Computed values

Calculations on chromium(III) sulfide (space group R-3, no. 148) with PBEsol yield a heat of formation of -0.77 eV atom⁻¹. In experiments on Cr2S3 (phase not stated), the formation enthalpy is -110 kcal/mol (298 K). Calculations on VMoSeTe3 (space group P3m1, no. 156) with rev-vdW-DF2 yield a heat of formation of -0.36 eV atom⁻¹. With PET-OMat-S+D3(BJ) (machine-learned potential), we obtain for orthorhombic magnesium silicon nitride a heat of formation of -1.36 eV atom⁻¹. Calculations on Mg2SnGeO6 (space group R3, no. 146) with r2SCAN+rVV10 (remark: doubtful: it includes the strain energy of another functional's geometry) yield a heat of formation of -2.43 eV atom⁻¹. Calculations on HfZr3O8 (hafnium zirconium oxide) (space group Pm, no. 6) with r2SCAN (remark: doubtful: it includes the strain energy of another functional's geometry) yield a heat of formation of -3.80 eV atom⁻¹. Calculations on GaB3N3Sb (space group Pmm2, no. 25) with PET-MAD-S 1.6 (machine-learned potential) (remark: doubtful: it includes the strain energy of another functional's geometry) yield a heat of formation of 0.16 eV atom⁻¹. With PBE, we obtain for Hf3Si3N8 (space group P-6, no. 174) (remark: doubtful) a heat of formation of -1.06 eV atom⁻¹. With PBE, we obtain for C15 HfNi2 a heat of formation of -0.48 eV atom⁻¹. With LDA, we obtain for LaCu2 intermetallic (space group P6/mmm, no. 191) a heat of formation of -0.16 eV atom⁻¹. With PBE, we obtain for InGaAl2S6 (indium gallium aluminum sulfide) (space group P-3m1, no. 164) (remark: doubtful: it includes the strain energy of another functional's geometry) a heat of formation of -0.68 eV atom⁻¹. With r2SCAN, we obtain for Mg2Cd3Sn3O8 (magnesium cadmium tin oxide) (space group C2, no. 5) a heat of formation of -1.53 eV atom⁻¹. Calculations on KAgGeS3 (space group P2_1, no. 4) with PBE yield a heat of formation of -0.58 eV atom⁻¹. Calculations on a 2D sheet of WMoTe4 (tungsten molybdenum telluride) with PET-MAD-S 1.6 (machine-learned potential) yield a heat of formation of -0.18 eV atom⁻¹. With PBEsol, we obtain for Mg2GeO2Se2 (space group Cm, no. 8) a heat of formation of -1.46 eV atom⁻¹. Calculations on AgAlO2 (space group P4/mmm) with vdW-DF-cx yield a heat of formation of -1.47 eV atom⁻¹. With r2SCAN+rVV10, we obtain for VPt3Se8 (vanadium platinum selenide) (space group P2/m, no. 10) (remark: doubtful: it includes the strain energy of another functional's geometry) a heat of formation of -0.51 eV atom⁻¹. With PBE+D3(BJ), we obtain for bismuth tellurochloride (space group P6_3mc, no. 186) a heat of formation of -0.63 eV atom⁻¹. Experimentally, BiTeCl (P63mc) has a formation enthalpy of -165.2 kJ/mol (298 K, from decomposition vapour pressure data). Calculations on K2Mn2Nb4O13 (potassium manganese niobium oxide) (space group C2/m, no. 12) with PBE+U yield a heat of formation of -2.79 eV atom⁻¹. With SevenNet-l3i5 (machine-learned potential), we obtain for CdZn5OTe5 (space group P3m1, no. 156) a heat of formation of -0.45 eV atom⁻¹. With LDA, we obtain for W3Mo3PtAg intermetallic (space group Pmmm, no. 47) a heat of formation of 0.18 eV atom⁻¹. Calculations on Ni3Sn2Bi2 (space group Cm) with optB86b-vdW (remark: doubtful: it includes the strain energy of another functional's geometry) yield a heat of formation of -0.12 eV atom⁻¹. Calculations on ruthenium tetraboride (space group Pnnm, no. 58) with LDA yield a heat of formation of -0.01 eV atom⁻¹. Calculations on AuAg (space group Pm-3m) with PBE yield a heat of formation of -0.02 eV atom⁻¹. In the lab, Ag0.5Au0.5 (alloy, Fm-3m) shows a formation enthalpy of -0.0412 eV/atom (solid solution). Calculations on AgMnSi (silver manganese silicide) (space group F-43m, no. 216) with SevenNet-l3i5 (machine-learned potential) yield a heat of formation of 0.30 eV atom⁻¹.